delafossite AgCoO2 (R-3m): theory against experiment

### Lattice constant c
| source | value | notes |
|---|---|---|
| GGA-PBE | 18.73 Å | calculated |
| measured | 18.336 Å | 3-layer polytype, powder |

### Lattice constant a
| source | value | notes |
|---|---|---|
| GGA-PBE | 2.848 Å | calculated |
| measured | 2.873 Å | 3-layer polytype, powder |